## Ba3Sb2O (space group Pbam, #55), (110) facet, top layer Ba, then O, from the bulk band edges
DFT-HSE06 results
VBM depth below vacuum: 3.64 eV

## KH2PO4 (space group Fdd2), (010) surface, ending in H over O and O, from the bulk band edges
DFT-r2SCAN results
VBM depth below vacuum: 6.91 eV

## KGdW2O8 (space group C2/c), (110) surface, ending in 3 O over W2O2, from the bulk band edges
DFT-HSE06 results
VBM depth below vacuum: 7.13 eV

## Ag2FeSnS4 (space group I-42m, #121), (110) facet, top layer Ag2S2, then FeSnS2, from the bulk band edges
DFT-r2SCAN results
VBM depth below vacuum: 5.76 eV

## GaAl2N3 (space group Cm), (111) surface, ending in Al3N3 over Ga2AlN3, from the bulk band edges
DFT-r2SCAN results
VBM depth below vacuum: 6.10 eV

## MgCdTe2 (space group P-4m2), (112) surface, ending in MgCdTe2 over MgCdTe2, from the bulk band edges
r2SCAN+rVV10 results
VBM depth below vacuum: 5.82 eV

## beta-magnesium diphosphate, (010) facet, top layer Mg, then 2 O, from the bulk band edges
DFT-r2SCAN results
VBM depth below vacuum: 6.86 eV

## Ba2NiF6 (space group I4/mmm, #139), (001) facet, top layer NiF2, then F, from the bulk band edges
r2SCAN+U results
VBM depth below vacuum: 6.57 eV

## Ba3Si2As4 (space group C2/c, #15), (001) facet, top layer Si, then As, from the bulk band edges
DFT-HSE06 results
VBM depth below vacuum: 4.06 eV

## Ba3MgSb2O9 (space group P63/mmc, #194), (10-10) facet, top layer half a layer of Ba2Mg2, then O, from the bulk band edges
DFT-HSE06 results
VBM depth below vacuum: 5.37 eV

## strontium titanium oxide (SrTiO3) (space group Imma, #74), (101) facet, top layer Sr2O2, then O, from the bulk band edges
DFT-r2SCAN results
VBM depth below vacuum: 3.77 eV
experimental value: SrTiO3 (cubic perovskite, Pm-3m): ionisation energy = 7.5 eV ((001) face, photoelectron spectroscopy)

## SrFe2(P2O7)2 (space group P-1, #2), (112) facet, top layer O, then half a layer of O and O, from the bulk band edges
DFT-HSE06 results
VBM depth below vacuum: 9.82 eV

## Sr2AgIrO6 (space group P-1, #2), (001) facet, top layer O, then O and AgIrO, from the bulk band edges
DFT-r2SCAN results
VBM depth below vacuum: 6.11 eV

## B-vanadia (space group C2/c, #15), (001) facet, top layer O, then O, from the bulk band edges
DFT-r2SCAN results
VBM depth below vacuum: 7.90 eV

## manganese antimony telluride (MnSb2Te4) (space group C2/m, #12), (010) facet, top layer MnSb2Te4, then MnSb2Te4, from the bulk band edges
r2SCAN+rVV10 results
VBM depth below vacuum: 4.93 eV

## Ca2BiO2(AsO4) (space group Cmc21, #36), (130) facet, top layer CaO, then O, from the bulk band edges
DFT-r2SCAN results
VBM depth below vacuum: 5.59 eV